Calculated properties

We ran DFT (r2SCAN) on Ca2HfTiO6 (I4/m) (+1.6% uniaxial strain along [100]) and found that its mean atomic volume is 12.1 Å³ per atom.

When D022 NbPd3 (+3% biaxial strain in the (110) plane, other dimensions held) is calculated with DFT (r2SCAN), the average DOS within approximately ±0.2 eV of the Fermi level is 0.489 states/eV per atom, the ⟨v_F⟩ is 4.512 10⁵ m/s, the energy relative to the unstrained structure is 39.12 meV/atom and the direction-averaged in-plane stress σ_ip (positive for tension) is 12.74 GPa.

We ran DFT (PBEsol) on Sn3Bi (I-42d) (remark: without LO-TO splitting) and found that its maximum zone-center phonon frequency (no LO-TO splitting) is 128 cm^-1.

When ScSb2O4Cl (P4/mmm) is calculated with LAK, the mean atomic volume is 15.2 Å³ per atom.

We ran DFT (r2SCAN) on Sr2Cu2ZnO2S2 (I4/mmm) and found that its calculated band gap is 1.27 eV. Experiment gives Sr2Cu2ZnO2S2 (I4/mmm) a band gap of 2.7 eV.

We ran rVV10 on NbWMoTe6 (P3m1) and found that its mean atomic volume is 27.0 Å³ per atom.

When barium manganese arsenide (I4/mmm) is calculated with DFT (PBEsol), the lattice parameter a is 4.010 Å, the unit cell dimension c is 13.02 Å, the ρ is 6.298 g/cm3, the average distance from each atom to its closest neighbor is 2.636 Å, the minimum first-shell distance around Ba is 3.385 Å and the maximum distance from Ba to its first-shell neighbors is 4.010 Å. When it is measured, a = 4.163, c = 13.448 Å (ThCr2Si2-type tetragonal, powder X-ray diffraction).

When Ni9ZnSn2 (P4/mmm) is calculated with DFT (PBEsol), the mean atomic volume is 11.9 Å³ per atom.

We ran r2SCAN+D3(BJ) on SrBi2O4 (C2/m) (at 1 GPa) and found that its CBM effective mass is 0.45 m_0.

When C10H8BCl2N2 (P-1) (at 1 GPa) is calculated with r2SCAN+D3(BJ) (remark: doubtful: the cell isn't fully relaxed), the mean atomic volume is 10.2 Å³ per atom. In experiments on C10H8BCl2N2 (P-1) at ambient pressure, the volume is 11.18 Å³/atom (100 K, diffraction).

We ran MEAM (force field) on Mn3Fe2Ni2 (R3m) and found that its bulk modulus B is 160 GPa.

When MnHg3Se4 (P-43m) (+1% biaxial strain in the (111) plane, other dimensions held) is calculated with HSEsol, the magnetic moment per atom is 0.62 Bohr magnetons per atom.

We ran rev-vdW-DF2 on CO2 (Pnma) (at 1.5 GPa) and found that its mean atomic volume is 12.7 Å³ per atom. When CO2 (Pa-3) at ambient pressure is measured, the volume is 14.82 Å³/atom (150 K, diffraction).

We ran SevenNet-0 (machine-learned potential) on double perovskite tricalcium tungstate (+0.5% biaxial strain in the (100) plane) and found that its mean atomic volume is 13.4 Å³ per atom. In experiments on unstrained Ca3WO6 (P21/c), the volume is 12.91 Å³/atom (diffraction).

When Co4PtNi (Pmm2) is calculated with DFT (PBEsol), the lattice parameter a is 2.555 Å, the b-axis length is 3.484 Å, the unit cell dimension c is 7.625 Å, the ρ is 11.97 g/cm3 and the average distance from each atom to its closest neighbor is 2.420 Å.

We ran hybrid DFT (HSE06) on ScU3Cu8Si8 (I4mm) (+4.5% biaxial strain in the (001) plane, other dimensions held) and found that its calculated band gap is 0.00 eV.

When AgCo4 (I4/m) is calculated with DFT (PBEsol), the mean atomic volume is 11.6 Å³ per atom.

We ran MACE-MPA-0+D3(BJ) (machine-learned potential) on IBr3 (P-1) (at 2 GPa) and found that its mean atomic volume is 32.0 Å³ per atom.

When Rb2TiWN4 (I-4) (+1% biaxial strain in the (001) plane) is calculated with SCAN+rVV10, the CBM effective mass is 0.54 m_0.

We ran rVV10 on Sb4Te2S (R-3m) and found that its calculated band gap is 0.00 eV.

When NbCoSe2 (P-4m2) (+2.4% biaxial strain in the (001) plane) is calculated with rVV10, the magnetic moment per atom is 0.10 Bohr magnetons per atom.

We ran rSCAN on post-aragonite calcium carbonate (Pmmn) (at 2 GPa) (remark: doubtful) and found that its reciprocal of the direction-averaged inverse hole effective mass is 1.391 m_0.

When Mn5InAl4 (P4/mmm) is calculated with MS0, the magnetic moment per atom is 1.24 Bohr magnetons per atom.

We ran DFT (PBEsol) on CsAlS2 (C2/c) and found that its mean atomic volume is 30.0 Å³ per atom.

We ran AM05 on In6P2AsSb3 (P3m1) (remark: doubtful: it includes the strain energy of another functional's geometry) and found that its formation enthalpy is -0.10 eV/atom.

We ran rev-vdW-DF2 on GeSn2Zn3O6 (P4mm) and found that its calculated E_g (direct) is 2.065 eV.

We ran DFT (PBEsol) on In3Al2N3Sb2 (Imm2) and found that its mean atomic volume is 19.5 Å³ per atom.

We ran r2SCAN+SOC on VMo3B4 (P-1) and found that its calculated band gap is 0.00 eV.

When Au2ZnIn3 (Pn-3m) is calculated with MACE-MPA-0 (machine-learned potential), the mean atomic volume is 23.6 Å³ per atom.

When CoPd4In3 (P2/m) (+1.6% biaxial strain in the (001) plane) is calculated with hybrid DFT (HSE06), the average DOS within approximately ±0.4 eV of the Fermi level is 0.266 states/eV per atom and the largest on-site spin moment is 1.985 μB.

When Cs2GeClBr3 (Immm) (-3% biaxial strain in the (001) plane) is calculated with hybrid DFT (HSE06), the calculated E_g (direct) is 1.661 eV, the reciprocal of the direction-averaged inverse hole effective mass is 0.157 m_0, the energy relative to the unstrained structure is 10.33 meV/atom and the direction-averaged in-plane stress σ_ip (positive for tension) is -1.530 GPa.

When Mn3Ni (I4/mmm) is calculated with TM, the average DOS within approximately ±0.2 eV of the Fermi level is 0.775 states/eV per atom, the spin polarization ratio near the Fermi energy is 0.59 % and the largest on-site spin moment is 2.159 μB.